{"formula": "Li2TlIn", "sg": "Fm-3m", "xc": "DFT (r2SCAN)", "formation enthalpy [eV per atom]": -0.29}
{"formula": "AgBi2", "sg": "I4/mcm", "xc": "DFT (r2SCAN)", "formation enthalpy [eV per atom]": 0.17}
{"formula": "2H-BaNiO3", "xc": "r2SCAN+rVV10", "average volume per atom [Å³ per atom]": 13.0, "measured": "volume = 13.20 Å³/atom (diffraction)"}
{"formula": "MgRbSb", "sg": "P4/nmm", "xc": "r2SCAN+rVV10 with independent particles and r2SCAN+rVV10's gap, where absorption reaches 1 per μm", "remark": "by direct transitions alone, 0.39 eV above the indirect gap", "threshold energy hν for an absorption coefficient of 1 per micron [eV]": 1.87}
{"formula": "Cd2Li3MgP3", "sg": "Imm2", "xc": "DFT-PBEsol", "density ρ [g cm⁻³]": 3.70}
{"formula": "O4RbRe", "sg": "I41/amd", "xc": "DFT (r2SCAN)", "density ρ [g cm⁻³]": 4.73, "decomposition energy ΔEd (compound minus competing phases) [meV atom⁻¹]": 29, "cohesive energy Ec [eV per atom]": 5.30, "measured": "O4RbRe (H0_4, I41/a): density = 4.99 g/cm³"}
{"formula": "Cl4NbO3Ta", "sg": "P1", "xc": "r2SCAN+D4", "static dielectric constant ε0": 30.3}
{"formula": "BaISn", "sg": "R-3m", "xc": "r2SCAN+rVV10", "density ρ [g cm⁻³]": 5.01, "decomposition energy ΔEd (compound minus competing phases) [meV atom⁻¹]": 81, "Fermi-level density of states [per eV per atom]": 0.03}
{"formula": "KS2Se4Th2", "sg": "Immm", "xc": "r2SCAN+rVV10", "planar-surface αs [%]": 62, "localized surface plasmon resonance quality factor −ε1/ε2 at 633 nm": 0.00, "R(633 nm) [%]": 38}
{"formula": "ScMnRh2", "sg": "Fm-3m", "xc": "DFT (r2SCAN)", "net magnetization [μB per atom]": 1.12}
{"formula": "NaAs", "sg": "P212121", "xc": "DFT (r2SCAN)", "theoretical EP at the smallest direct gap [eV]": 1.01}
{"formula": "BaIr2P2", "sg": "I4/mmm", "xc": "DFT (r2SCAN)", "phonon-limited resistivity at 300 K along the most conductive direction (r2SCAN) [μΩ-cm]": 35.97}
{"formula": "B2Ni2Y", "sg": "I4/mmm", "xc": "DFT-PBE", "average volume per atom [Å³ per atom]": 11.4}
{"formula": "grossite (Al4CaO7)", "xc": "r2SCAN+rVV10", "net magnetization [μB per atom]": 0.00}
{"formula": "TiPt2", "sg": "Immm", "xc": "DFT (r2SCAN)", "average volume per atom [Å³ per atom]": 15.2}
{"formula": "InKS2", "sg": "R-3m", "xc": "r2SCAN+rVV10", "formation enthalpy [eV per atom]": -1.15}